When Y₂Rh₃Sn₅ (#36) (axes a < c < b) is calculated with r2SCAN, the lattice constant a is 4.413 angstrom, the cell parameter along the b axis is 26.378 angstrom and the length of lattice vector c is 7.223 angstrom. In the lab, it shows a = 4.387, b = 26.212, c = 7.155 Å (diffraction, on the paper's own axes). When Al-doped, O-deficient Pca2_1 HfO₂ with Al on 6.25% of cation sites and O vacancies on 1.56% (charge-compensating) plus 1.56% (uncompensated) of the O sites (stress-free, one quasi-random Hf30Al2O62 cell, uniform polarization reversal with oxygen crossing the cation planes, through Pbcm) is calculated with r2SCAN+rVV10, the average anion displacement relative to the cations is 0.735 angstrom and the path-averaged Z* per anion is -2.04 e. When the vacancy–H complex (Va(Hf)–Hᵢ) in hafnium orthosilicate (#141) (in its lowest form at each charge) is calculated with DD-r2SCAN (remark: not checked against measurements), the lowest eigenvalue of the elastic dipole tensor in charge state -3, with the Fermi level at the VBM (positive for lattice expansion) is 10.2 eV, the middle principal elastic dipole moment at charge -3, Fermi level at VBM (sign convention: positive expands the crystal) is 12.1 eV and the largest elastic dipole eigenvalue at charge -3, Fermi energy at the valence-band maximum (positive if the lattice expands) is 21.6 eV. When the etch step (*O)Si(CH3)3 + HCl(g) → (*O)SiCl(CH3)2 + CH4(g) (HCl replacing CH3) on α-cristobalite SiO₂(101) with mixed OSiMe3/OH termination (2.4 and 2.4 nm⁻², respectively) (1.63 nm² cell) is calculated with transition-state theory on ωB97M-V//r2SCAN+rVV10 (remark: r2SCAN+rVV10 missed its lab check on barriers), the log10 of the rate per empty site in s⁻¹ for gas-phase reactant at 1 Torr crossing the barrier at 25 °C is -22.8, the log10 of the rate per empty site in s⁻¹ for gas-phase reactant at 1 Torr crossing the barrier at 250 °C is -12.1, the log10 of the rate per empty site in s⁻¹ for gas-phase reactant at 1 Torr crossing the barrier at 600 °C is -6.3, the log10 of the rate constant (s⁻¹) from the adsorbed state at 25 °C is -20.0, the log10 of the rate constant (s⁻¹) from the adsorbed state at 250 °C is -6.2 and the log10 of the rate constant (s⁻¹) from the adsorbed state at 600 °C is 1.1. When a surface N atom (bonded to 3 Al, and to Ga of the adsorbate; 0.1 Å above the adsorbate-free surface's top heavy atom; one of 2 alike) beside reacted GaMe3 (split into CH3Ga (on Al and N) and 2 × CH3 (on Al)) on bare AlN(101̄0) surface (coverage 1.08 per nm²) is calculated with r2SCAN ΔSCF on r2SCAN+rVV10 geometries (remark: its lab check passed, but had no case like this; other products may be lower), the E_B(N 1s) (adsorbate-free surface E_vac = 0, calibrated to one experimental line) is 401.24 eV, the E_B(N 1s) − E_B(substrate N 1s) is 0.13 eV, the initial-state N 1s chemical shift referenced to the substrate signal is 0.24 eV and the final-state contribution to the N 1s core-level shift relative to the substrate peak is -0.11 eV. When Si–H bond cleavage in the silicon cluster model SiH(SiH₃)₂-H by HF₂⁻ in aqueous solution (6 further explicit waters, etchant at 1 mol/L, associative path) is calculated with ωB97M-V/C-PCM//B3LYP-D4 (remark: this method missed its lab check), the relative Gibbs energy of the pre-reactive complex (25 °C, separated reactants as zero) is 37.4 kJ/mol, the activation free energy from the separated reactants to the first transition state (Si–F bond formation) at 25 °C is 82.9 kJ/mol, the Gibbs energy of the addition intermediate at 25 °C measured from the isolated reactants is 70.8 kJ/mol, the free energy of the Si–H cleavage/H-transfer transition state TS2 at 25 °C relative to the reactants at infinite separation is 87.0 kJ/mol and the product-complex free energy at 25 °C, referenced to the free reactants is -39.0 kJ/mol. We ran r2SCAN+rVV10 on Gd,Ga-codoped polar orthorhombic (Pca2_1) ZrO₂ with Gd on 6.25% and Ga on 6.25% of the cation sites and compensating vacancies on 3.12% of the O sites (stress-free, one quasi-random Zr28Gd2Ga2O62 cell) (remark: not checked against measurements; uncertain, as one strain is very soft) and found that its VRH bulk modulus is 169 GPa and its Hill shear modulus, G_H is 65 GPa. When dissociative electron ionisation of an isolated MoO₂(NH₂) molecule giving neutral MoO(NH₂), O⁺ and 2 outgoing electrons is calculated with CCSD(T)//ωB97X-D3(BJ) (remark: not checked against measurements; a large triples correction), the thermodynamic threshold (T = 0 K) is 20.19 eV. When an extra K atom in amorphous Ta36Si14N50 (relaxed from the largest voids, mean over sites) is calculated with r2SCAN (remark: a learned potential made the glass), the q_Bader(K) at the energy minimum is 0.70 e, the V_Bader(K) at the energy minimum is 14.1 Å³, the magnetic moment of K at rest is 0.0 μ_B and the nearest-neighbour distance from K at its equilibrium position is 2.45 angstrom. When an In atom (bonded to 5 O; 3.19 Å from the defect) at an O vacancy holding one H (charge -1; as H on metal; the missing O was bonded to 2 In and 1 Ga; nearest metals Ga at 1.7 Å, In at 2.1 Å, Zn at 2.7 Å, In at 3.4 Å and Zn at 3.5 Å) in a-In–Ga–Zn–O with cation ratio In:Ga:Zn = 4:2:3 is calculated with LAK on r2SCAN geometries (remark: such values missed their lab check, which had only other elements; a learned potential made the glass; it may ionize in a larger cell; metals trap two of the electrons, and in HSE06 such forms are almost never as stable as charge +1; includes a lasting rearrangement of the glass), the QCC C_Q for In-115 is 214 MHz. When amorphous InGaZnO₄ containing an O_i defect (at a site where it rests at charge 0 as a peroxide ion, with O bonded to Ga at 1.94 Å, In at 2.21 Å, and O bonded to In at 2.10 Å, Zn at 2.17 Å) is calculated with HISS (remark: a learned potential made the glass; not checked against measurements, and a related check on crystals missed; one site in one model), the (0/−2) transition level below the conduction band is 1.71 eV and the (0/−2) transition level above the valence band is 1.56 eV. When interstitial H at the Σ7 (321)[-111] symmetric tilt grain boundary in CsCl-type NiAl (1.09 solute atoms per nm²) is calculated with r2SCAN (remark: not checked against measurements), the lowest segregation energy relative to the same kind of site in bulk NiAl (negative if bound) is -0.54 eV. We ran r2SCAN ΔSCF on an O atom (of a hydroxyl; neighbours Ga at 2.10 Å (which has 5 O), Ga at 2.10 Å (3 O), Ga at 2.13 Å (5 O); H at 1.010 Å; 1.01 Å from the defect) at interstitial H (charge -1; as a hydroxyl; nearest metals Ga at 2.4 Å, Ga at 2.4 Å, Ga at 2.5 Å, Ga at 2.5 Å and Ga at 2.6 Å) in amorphous ternary oxide containing gallium and zinc in a mole ratio of 2 to 1 (remark: a learned potential made the glass; metals trap two of the electrons, and in HSE06 such forms are almost never as stable as charge +1; without the cell's charged background, about 0.2 eV higher per unit of positive charge) and found that its O 1s XPS binding energy shift vs. the mean over O atoms in the defect-free film is 1.40 eV. When the Σ5 (210)[001] symmetric tilt grain boundary in rock-salt TiC is calculated with r2SCAN (remark: not checked against measurements), the GBE is 2.34 J m⁻² and the areal excess volume is 0.08 angstrom. When interstitial Fe in β-Si3N4 (P63/m) (charge +1, spin 3/2, about S6 symmetry, nucleus: Si with 4 N at 1.72 to 1.76 Å, 3.47 Å from the atom with the most spin, mean of 6 alike) is calculated with r2SCAN on HSE06 geometries (remark: the isotropic part lacks core polarization), the isotropic part of the ²⁹Si hyperfine tensor is 1.10 MHz and the anisotropic HF interaction constant b for ²⁹Si (defined by A∥ = a + 2b) is -0.35 MHz. We ran optB88-vdW//r2SCAN+rVV10 on bis(ethylcyclopentadienyl)ruthenium adsorbed on a full inhibitor layer of methanesulfonic acid (bound by MeSO3H → CH3SO3* + ½ H2; 5.4 per nm²) on bare Cu(111) surface (1.48 nm² cell) (remark: not checked against measurements; the reference layer relaxed to a lower form) and found that its molecular adsorption energy (negative if bound) is -0.84 eV.